{"compound": "AlCuAg", "space_group": "P3m1, trigonal", "system": "6 GPa", "method": "EAM (force field)", "volume [Å³ per atom]": 14.7}
{"compound": "CuTe", "space_group": "P63mc", "method": "GGA-PBEsol", "volume [Å³ per atom]": 24.1, "measured": "CuTe (Pmmn): volume 21.37 Å³/atom (diffraction)"}
{"compound": "Ti4CN3", "space_group": "Cmmm, orthorhombic", "system": "-1% biaxial strain parallel to (100)", "method": "GFN1-xTB (tight binding)", "volume [Å³ per atom]": 9.3}
{"compound": "ReO3", "space_group": "P6322", "system": "+3% biaxial strain in the (0001) plane", "method": "MACE-MPA-0 (machine-learned potential)", "volume [Å³ per atom]": 12.5, "measured": "unstrained ReO3 (Pm-3m): volume 13.02 Å³/atom (diffraction)"}
{"compound": "GeO2", "space_group": "P63/mmc", "method": "GGA-PBE", "volume [Å³ per atom]": 21.5, "measured": "GeO2 (P42/mnm): volume 9.23 Å³/atom (diffraction)"}
{"compound": "Ga2In3Sb3As2", "space_group": "Imm2, orthorhombic", "method": "GGA-PBE", "volume [Å³ per atom]": 31.4}
{"compound": "HfZr2Ti2N5", "space_group": "R3m", "system": "+2.4% biaxial strain in the (0001) plane", "method": "PET-OMAD-S (machine-learned potential)", "volume [Å³ per atom]": 11.0}
{"compound": "Zr2SnPtS8", "space_group": "C2/m", "method": "GFN1-xTB (tight binding)", "volume [Å³ per atom]": 20.2}
{"compound": "ZrAl2PbO6", "space_group": "P4/mmm, tetragonal", "method": "GGA-PBEsol", "volume [Å³ per atom]": 10.1}
{"compound": "SiGeO4", "space_group": "P21/c, monoclinic", "system": "+2.25% biaxial strain parallel to (001)", "method": "r²SCAN", "volume [Å³ per atom]": 8.8}
{"compound": "HfSn3S8", "space_group": "P-3m1", "method": "PBE+D3(BJ)", "volume [Å³ per atom]": 22.4}
{"compound": "S", "space_group": "Pm-3m, cubic", "system": "+0.5% uniaxial deformation along [111]", "method": "PET-OMat-S (machine-learned potential)", "volume [Å³ per atom]": 17.2, "measured": "unstrained S (Fddd): volume 25.52 Å³/atom (diffraction)"}
{"compound": "HfSnS4", "space_group": "Pc", "method": "PET-OMat-S (machine-learned potential)", "volume [Å³ per atom]": 20.7}
{"compound": "YCo5", "space_group": "P6/mmm", "system": "-1.5% biaxial strain in the (0001) plane", "method": "r²SCAN", "volume [Å³ per atom]": 13.5, "measured": "unstrained YCo5 (P6/mmm): volume 13.88 Å³/atom (diffraction)"}
{"compound": "SnSi4C5", "space_group": "P3m1, trigonal", "method": "GFN1-xTB (tight binding)", "volume [Å³ per atom]": 11.6}
{"compound": "SnAl2SrO6", "space_group": "I-42m, tetragonal", "method": "SevenNet-l3i5 (machine-learned potential)", "volume [Å³ per atom]": 10.6}
{"compound": "PtHfSi", "space_group": "F-43m, cubic", "method": "rev-vdW-DF2", "volume [Å³ per atom]": 18.7, "measured": "PtHfSi (Pnma): volume 15.91 Å³/atom (diffraction)"}
{"compound": "KGdSeTe", "space_group": "R3m", "system": "+0.75% biaxial strain in the (0001) plane", "method": "MACE-MPA-0+D3(BJ) (machine-learned potential)", "volume [Å³ per atom]": 32.1}
{"compound": "Pb5STe4", "space_group": "I4/mmm, tetragonal", "system": "2 GPa", "method": "GGA-PBE", "volume [Å³ per atom]": 32.4}
{"compound": "PdHfS4", "space_group": "P2/m, monoclinic", "method": "r2SCAN+rVV10", "volume [Å³ per atom]": 20.5}
{"compound": "RuSi2", "space_group": "Fm-3m, cubic", "method": "PET-OMat-S (machine-learned potential)", "volume [Å³ per atom]": 15.3}
{"compound": "rock-salt NaBr", "space_group": "Fm-3m, cubic", "system": "-1.2% biaxial strain parallel to (001)", "method": "r2SCAN+rVV10", "volume [Å³ per atom]": 24.8, "measured": "unstrained NaBr (Fm-3m): volume 26.65 Å³/atom (305 K, diffraction)"}
{"compound": "In3Ni2", "space_group": "P-3m1, trigonal", "system": "+0.5% biaxial strain parallel to (11-20)", "method": "LDA", "volume [Å³ per atom]": 17.0, "measured": "unstrained In3Ni2 (P-3m1): volume 17.65 Å³/atom (diffraction)"}
{"compound": "Sn2SeTe", "space_group": "R-3m, rhombohedral", "system": "+4.5% uniaxial deformation along [1-100]", "method": "PET-OMat-S (machine-learned potential)", "volume [Å³ per atom]": 30.5}